First-principles data

Na$_{2}$AlGaS$_{3}$Te [P1, no. 1] by vdW-DF3-opt2 => mean atomic volume 24.8 A^3/atom
MgZnO$_{2}$ [P4/mmm, no. 123], +3% uniaxial deformation along [110] by optB88-vdW => mean atomic volume 9.9 A^3/atom
BeZn2Te3 [P3m1], at 0.5 GPa by HSEsol => mean atomic volume 25.7 A^3/atom
BeCu2GeSe4 [I-42m] by PBEsol => mean atomic volume 20.0 A^3/atom
Pb$_{3}$SnSe$_{3}$Te [R3m, no. 160], -3% biaxial strain parallel to (0001) by LDA => mean atomic volume 27.1 A^3/atom
ZrNi$_{2}$Si$_{2}$ [Fmmm, no. 69] by PBEsol => mean atomic volume 13.4 A^3/atom; vs experiment: ZrNi2Si2 (I4/mmm): volume = 13.61 Å³/atom (diffraction)
BaMg$_{3}$Te$_{4}$ [P6$_{3}$/mmc, no. 194] by r2SCAN => mean atomic volume 30.1 A^3/atom
In4Al2As3Sb3 [P3m1] by PBEsol => mean atomic volume 29.4 A^3/atom